{"compound": "ZnAl2SiO6", "space_group": "P-3m1", "system": "at 3 GPa", "method": "PBE+D3(BJ)", "electron effective mass [m_e]": 0.43}
{"compound": "ZrTaSiGe", "space_group": "Pmm2", "method": "PBE", "mean atomic volume [Å³/atom]": 17.6}
{"compound": "S1 Zn1", "space_group": "P3m1, #156", "measured": "S1 Zn1 (F-43m): highest zone-centre phonon = 277 cm⁻¹ (Raman scattering at room temperature)", "method": "r2SCAN", "remark": "without LO-TO splitting", "maximum zone-center phonon frequency (no LO-TO splitting) [cm-1]": 342}
{"compound": "tetragonal ZrOS", "space_group": "P4/nmm", "measured": "ZrOS (cubic, P213): density = 4.87 g/cm³", "method": "PBE", "lattice constant a [angstrom]": 3.611, "c lattice constant [angstrom]": 6.392, "ρ_calc [g cm⁻³]": 5.550, "average nearest-neighbor distance [angstrom]": 2.384, "shortest center-to-vertex distance in the O coordination polyhedron [angstrom]": 2.200, "longest center-to-vertex distance in the O coordination polyhedron [angstrom]": 2.200}
{"compound": "Ge1 O4 Zr1", "space_group": "I-4m2, #119", "system": "-1.5% biaxial strain in the (110) plane", "method": "HSE06@PBE", "calculated smallest direct gap [eV]": 5.084}
{"compound": "Au2 In1 Pd1", "space_group": "P4/mmm, #123", "system": "-1% biaxial strain in the (001) plane", "method": "PBEsol", "remark": "doubtful", "E_strained − E_unstrained [meV atom⁻¹]": 1.224}
{"compound": "B2 SiRu", "measured": "SiRu (P213): band gap = 0.26 eV (electrical transport)", "method": "rev-vdW-DF2", "calculated bandgap energy [eV]": 0.00}
{"compound": "Br2 Cs3 I1", "space_group": "P-6m2, #187", "method": "LDA", "Debye characteristic temperature from elastic data [K]": 102.9}
{"compound": "Ge2 In1 Sb1 Te5", "space_group": "P3m1, #156", "method": "rev-vdW-DF2", "ΔEf [eV atom⁻¹]": -0.14}
{"compound": "NaRb3H4", "space_group": "Pmmm", "system": "-0.5% uniaxial strain along [010]", "method": "PBE", "remark": "doubtful", "direction-averaged hole mass mh (harmonic mean) [m_e]": 0.854}
{"compound": "Hf2Sn3O10", "space_group": "R-3m", "method": "RPBE", "ΔEf [eV atom⁻¹]": -1.98}
{"compound": "Mn3 O6 Te1", "space_group": "R3, #146", "measured": "Mn3 O6 Te1 (R-3): band gap = 2.6 eV (powder, UV-vis diffuse reflectance)", "method": "LAK", "calculated bandgap energy [eV]": 0.50}